Calculated properties

r2SCAN+SOC gives the (001) surface of Zr8Bi (space group I4/mmm) (8.4 Å film) a work function φ of 3.56 eV.
GGA-PBEsol predicts that a neutral chromium monovacancy in CrMnFeGa (space group F-43m, #216) (32-atom supercell, elemental reference states) (remark: doubtful) has an E$_{form}$ of 2.39 eV.
r2SCANh gives neutral antisite aluminum on the gallium sublattice in MgGaAlO$_4$ (space group C2/m, #12) (42-site supercell) a calculated largest E$_g$ near the Fermi energy of 5.637 eV and a calculated electronic gap between occupied and empty levels of 5.637 eV.
r2SCAN meta-GGA predicts that delafossite PtCoO$_2$ has a lattice constant a of 2.824 Å and a c-axis length of 17.84 Å. Experimentally, it has a = 2.82, c = 17.8 Å (delafossite).
r2SCAN meta-GGA predicts that an indium dopant on a gold site (4-fold site) in Sr$_2$Au$_3$Al$_4$Sb (space group P-4m2, #115) (on 1 of 12 sublattice sites) has a DOS near E$_F$ (about ±0.4 eV) of 0.377 states/eV per atom.
BEEF-vdW gives W$_3$B$_4$ (space group Immm, #71) a DOS near E$_F$ (about ±0.4 eV) of 0.361 states/eV per atom.
DFT-LDA predicts that an isolated sheet of ZrTiTe$_4$ (space group C2/m, #12) (number of layers: 2) (remark: doubtful) has a work function φ of 5.09 eV.
r2SCAN+D3(BJ)-ATM predicts that an isolated sheet of Sn$_4$GeS$_4$Se$_6$ (space group Cm, #8) (number of layers: 2) has a CBM depth below vacuum of 5.48 eV.
rev-vdW-DF2 predicts that tin monoxide (SnO) (space group Pca2$_1$, #29) has a m$_e$* of 0.53 mₑ.
HSE06 hybrid DFT gives a slab cut parallel to the (10-10) plane of Fe$_3$Ga (approx. thickness 13 Å, Ni instead of the outermost Fe) a net magnetic moment μ of 1.90 Bohr magnetons per atom.
DFT-LDA gives Fe9AlGa2 (space group Immm) a DOS near E$_F$ (about ±0.4 eV) of 1.155 states/eV per atom, a spin polarization around the Fermi energy of -8.58 % and a maximum atom-resolved spin moment of 2.266 μ_B.
r2SCAN meta-GGA gives the Sc$_4$FeGa$_3$(110) surface (space group P4/mmm, #123) (9.1 Å thick) a work function φ of 3.78 eV.
r2SCAN meta-GGA predicts that the CaCoGa$_4$(001) surface (space group Pmma, #51) (13.5 Å thick) has a DOS near E$_F$ (about ±0.2 eV) of 0.475 states/eV per atom.
TASK gives the BaSr$_3$Sb$_2$O(100) surface (space group I4mm, #107) (12.4 Å thick) a CBM depth below vacuum of 1.55 eV.
r2SCAN meta-GGA predicts that neutral antisite aluminum on the copper sublattice (next to 3 Ag and 9 Cu) in Ag$_3$Cu$_2$Al$_3$ (space group P3m1, #156) (32-site supercell) has an average outward movement of the atoms coordinating the defect site of 0.013 Å and a max. displacement of host atoms of 0.036 Å.
MACE-MPA-0 (machine-learned potential) gives a carbon dopant on an oxygen site in KBaTa$_2$O$_6$ (space group I4/mmm, #139) (on 1 of 18 sublattice sites) a substitutional energy of 5.91 eV.
HSE06 hybrid DFT predicts that the CsNaPo(100) surface (space group P4/nmm, #129) (13.4 Å thick) has a calculated band gap E$_g$ of 1.95 eV.
r2SCAN meta-GGA gives the BaIrGa$_2$(10-10) surface (space group R-3m, #166) (12.3 Å thick) a γ$_{surf}$ of 1.10 J/m2.
optB88-vdW gives Sc5ZrIn4 (space group P4/mmm) a DOS near E$_F$ (about ±0.2 eV) of 0.834 states/eV per atom.
PET-OMat-S (machine-learned potential) predicts that neutral antisite yttrium on the iridium sublattice (5-fold site) in YIr$_2$Si$_2$ (space group P4/nmm, #129) (30-atom supercell, elemental reference states) has an E$_{form}$ of 3.47 eV.
r2SCAN meta-GGA predicts that an iron dopant on a cobalt site in CoSnF$_6$ (space group R-3, #148) (on 1 of 4 sublattice sites) has a lattice constant a of 5.176 Å, a c-axis length of 13.89 Å, a mean distance between the dopant and its 6 nearest neighbours of 2.042 Å and a change in average atomic volume of 0.695 %.
HSE06 hybrid DFT gives TiMo$_6$ (space group Fmmm, #69) a calculated band gap E$_g$ of 0.00 eV.
EAM (force field) predicts that Mo$_3$WAu$_8$ (space group Imm2, #44) has a K$_0$ of 155 GPa.
HISS gives the RbCl$_2$F(010) surface (space group Cm, #8) (9.2 Å thick) (remark: doubtful: it includes the strain energy of another functional's geometry) a γ$_{surf}$ of 0.11 J/m2.
DFT-LDA predicts that a sulfur dopant on a selenium site (site 4 of 6) in Cu$_3$GaAl$_2$Se$_6$ (space group C2, #5) (on 1 of 12 sublattice sites) (remark: doubtful: it includes the strain energy of another functional's geometry) has a substitutional energy of -0.65 eV.
HSE06 hybrid DFT predicts that the Ca$_2$Pt$_2$In(100) surface (space group C2/c, #15) (4.8 Å thick) has a DOS near E$_F$ (about ±0.2 eV) of 0.429 states/eV per atom.
PET-MAD-S 1.6 (machine-learned potential) predicts that A15 Nb$_3$Bi has an atomic volume of 19.1 Å³ per atom.
DFT-LDA gives Bi substituting for Sb in Pt5SnSb (space group P4/mmm) (1 in 4) a DOS near E$_F$ (about ±0.4 eV) of 0.403 states/eV per atom.
r2SCAN meta-GGA gives a manganese dopant on a magnesium site in MgSc$_2$Au (space group P4/mmm, #123) (on 1 of 8 sublattice sites) a substitutional energy of 0.59 eV.
MS2 predicts that ZrNb5Ir2 (space group P-4m2) has a DOS near E$_F$ (about ±0.4 eV) of 0.674 states/eV per atom.
SevenNet-0 (machine-learned potential) predicts that Pd$_3$Ag (space group Pm-3m, #221) has an atomic volume of 16.1 Å³ per atom.
r2SCAN meta-GGA gives a slab cut parallel to the (110) plane of V$_2$MoPd (around 11 Å in thickness) a calculated band gap E$_g$ of 0.00 eV.